{"formula": "Ba3Bi2TeO9", "sg": "P-3c1", "xc": "r²SCAN", "atomic volume [A^3/atom]": 17, "measured": "volume 16.41 Å³/atom (diffraction)"}
{"formula": "ScAu", "sg": "Pm-3m", "xc": "r²SCAN", "atomic volume [A^3/atom]": 19, "measured": "volume 19.14 Å³/atom (diffraction)"}
{"formula": "CsGdZnTe3", "sg": "Cmcm", "xc": "r2SCAN+D4", "atomic volume [A^3/atom]": 37, "measured": "volume 35.98 Å³/atom (153 K, diffraction)"}
{"formula": "CsCuS6", "sg": "P-1", "xc": "optB86b-vdW", "atomic volume [A^3/atom]": 25, "measured": "volume 25.24 Å³/atom (diffraction)"}
{"formula": "Cs2Hg3S4", "sg": "Ibam", "xc": "r2SCAN0", "atomic volume [A^3/atom]": 30, "measured": "volume 29.19 Å³/atom (293 K, diffraction)"}
{"formula": "Sr2YbNbO6", "sg": "P21/c", "xc": "GGA-PBE", "atomic volume [A^3/atom]": 14, "measured": "volume 13.83 Å³/atom (295 K, diffraction)"}
{"formula": "hexagonal diiron phosphide", "xc": "GGA-PBEsol", "atomic volume [A^3/atom]": 11, "measured": "volume 10.77 Å³/atom (diffraction)"}
{"formula": "EuZn2P2", "sg": "P-3m1", "xc": "RPBE", "atomic volume [A^3/atom]": 21}
{"formula": "RbC8", "sg": "Fddd", "xc": "r2SCAN+D3", "atomic volume [A^3/atom]": 13}
{"formula": "CaSnSiO5", "sg": "C2/c", "xc": "r2SCANh", "atomic volume [A^3/atom]": 12, "measured": "volume 12.17 Å³/atom (diffraction)"}
{"formula": "RuIn3", "sg": "P42/mnm", "xc": "rev-vdW-DF2", "atomic volume [A^3/atom]": 23}
{"formula": "B2 ScPt", "xc": "vdW-DF2", "atomic volume [A^3/atom]": 19, "measured": "volume 17.45 Å³/atom (diffraction)"}
{"formula": "DyFeO3", "sg": "Pnma", "xc": "r²SCAN", "atomic volume [A^3/atom]": 11, "measured": "volume 11.31 Å³/atom (293 K, diffraction)"}
{"formula": "Ba2BiInS5", "sg": "Cmc21", "xc": "DFT-LDA", "atomic volume [A^3/atom]": 26, "measured": "volume 27.36 Å³/atom (293 K, diffraction)"}
{"formula": "α-cesium lead chloride", "xc": "r2SCAN+D3", "atomic volume [A^3/atom]": 36, "measured": "volume 35.22 Å³/atom (diffraction)"}
{"formula": "α-Sn", "sg": "Fd-3m", "xc": "revPBE+D3", "atomic volume [A^3/atom]": 35, "measured": "volume 34.19 Å³/atom (diffraction)"}
{"formula": "rock-salt AgCl", "sg": "Fm-3m", "xc": "GGA-PBEsol", "atomic volume [A^3/atom]": 20, "measured": "volume 21.33 Å³/atom (diffraction)"}
{"formula": "CdCl2-type CoCl2", "sg": "R-3m", "xc": "PET-OMATPES (a learned potential that was trained on r2SCAN), at its own relaxed structure and not DFT's", "atomic volume [A^3/atom]": 22, "measured": "volume 21.09 Å³/atom (diffraction)"}
{"formula": "beta-NbPt3", "xc": "vdW-DF3-opt2", "atomic volume [A^3/atom]": 16, "measured": "volume 15.35 Å³/atom (diffraction)"}
{"formula": "CsSmGeSe4", "sg": "P212121", "xc": "vdW-DF2", "atomic volume [A^3/atom]": 35, "measured": "volume 31.04 Å³/atom (298 K, diffraction)"}
{"formula": "mercuric fluoride", "sg": "Fm-3m", "xc": "AM05", "atomic volume [A^3/atom]": 14, "measured": "volume 14.17 Å³/atom (diffraction)"}
{"formula": "NaOsO3", "sg": "Pnma", "xc": "RPBE", "atomic volume [A^3/atom]": 11}
{"formula": "cubic Laves phase ZrZn2", "xc": "MS2", "atomic volume [A^3/atom]": 16, "measured": "volume 16.86 Å³/atom (diffraction)"}
{"formula": "α-cesium antimony chloride", "sg": "P321", "xc": "SCAN", "atomic volume [A^3/atom]": 33, "measured": "volume 33.68 Å³/atom (diffraction)"}